DFT results

tetragonal Rh1 Ta2 Zn1 in P4/nmm, #129, without spin polarization / r2SCAN / density: 13.93 g/cm³ / cohesive energy: 6.07 eV/atom / states at Fermi level: 0.433 per eV per atom
wurtzite LiF in P6<sub>3</sub>mc, #186, (10-10) surface plane / r2SCAN / surface energy: 0.57 J/m²; vs lab value: LiF (phase not stated): surface energy = 0.34 J/m² (78 K)
rhombohedral Li1 O2 Sc1 in R-3m, #166 / r2SCAN / volume: 10.1 Å³ per atom
tetragonal Fe1 Ga1 in P4/mmm, #123, (112) surface plane / r2SCAN / work function: 4.40 eV
tetragonal As1 In1 N4 Zn2 in I-42m, #121 / HSE06 / calculated least direct gap: 2.16 eV
hexagonal As1 Au1 Sr1 in P6<sub>3</sub>/mmc, #194, (10-12) surface plane / r2SCAN / surface energy: 0.70 J/m²
rhombohedral O3 Sc2 in R-3c, #167 / r²SCAN+U / volume: 11.7 Å³ per atom; vs lab value: O3 Sc2 (Ia-3): volume = 11.96 Å³/atom (diffraction)
NaMgScWO6 in R3 / r2SCAN / energy above competing phases: 37 meV/atom / cohesive energy: 6.02 eV/atom
rhombohedral Ag1 Cu3 S8 in R-3, #148 / r²SCAN+rVV10 / formation energy: -0.17 eV per atom
orthorhombic O3 Ta1 Ti1 in Pmmn, #59 / r²SCAN+U / formation energy: -2.87 eV per atom
trigonal Mg2 Mn1 O6 Sn1 in P-31c, #163 / r²SCAN+U+rVV10 / formation energy: -2.41 eV per atom
tetragonal Bi1 In2 Te4 in I4/m, #87 / r²SCAN+rVV10 / shear modulus: 14 GPa / Young's modulus: 33 GPa
monoclinic O4 Sn1 Ta1 in C2/c, #15 / PET-MAD, harmonic, on a structure that the potential relaxed and DFT didn't / lowest optical phonon at Γ (negative if imaginary) by a learned potential: 56 cm⁻¹ / highest phonon at Γ without the LO shift by a learned potential: 883 cm⁻¹ / lowest phonon among the waves that double the cell (negative if imaginary) by a learned potential: 32 cm⁻¹ / most imaginary phonon (negative, or 0 if there is none) by a learned potential: 0 cm⁻¹ / top of the phonon spectrum by a learned potential: 902 cm⁻¹ / mean phonon frequency by a learned potential: 346 cm⁻¹
monoclinic Fe1 I1 Mn1 Se2 in C2/m, #12 / r²SCAN+rVV10 / density: 5.16 g/cm³ / energy above competing phases: 125 meV/atom / cohesive energy: 3.55 eV/atom
orthorhombic O4 W1 Zr1 in Cmcm, #63 / r2SCAN / formation energy: -2.70 eV per atom
tetragonal O2 Ti1 in I-42d, #122 / r2SCAN / volume: 15.8 Å³ per atom; vs lab value: O2 Ti1 (P42/mnm): volume = 10.40 Å³/atom (diffraction)
tetragonal Be1 Cu3 Te4 in I-42m, #121, (103) surface plane / r²SCAN+rVV10 / surface energy: 0.56 J/m²
YVI5 in P2/c / r²SCAN+U+rVV10 / density: 4.85 g/cm³
Fe3SnSi in P4/nmm / r2SCAN / density: 7.37 g/cm³ / energy above competing phases: 76 meV/atom / cohesive energy: 4.48 eV/atom / states at Fermi level: 0.60 per eV per atom
monoclinic Bi1 O5 Y2 in P2<sub>1</sub>, #4 / r²SCAN+rVV10 / density: 6.72 g/cm³ / energy above competing phases: 49 meV/atom / cohesive energy: 6.07 eV/atom
monoclinic Mo1 O5 Pt1 in P2<sub>1</sub>/c, #14 / r2SCAN / density: 7.90 g/cm³ / energy above competing phases: 55 meV/atom / cohesive energy: 5.02 eV/atom
monoclinic K2 Se3 Te1 in P2<sub>1</sub>/c, #14 / HSE06 / calculated least direct gap: 2.43 eV
monoclinic Fe2 Ni1 O6 Si1 in C2/m, #12 / r²SCAN+U / largest atomic moment: 3.97 μB / magnetisation: 0.00 T / lead of parallel spins over the best other order: -110 meV per magnetic atom
Nb12O29 in C2/m / r2SCAN / density: 4.55 g/cm³ / energy above competing phases: -7 meV/atom / cohesive energy: 6.77 eV/atom / states at Fermi level: 0.16 per eV per atom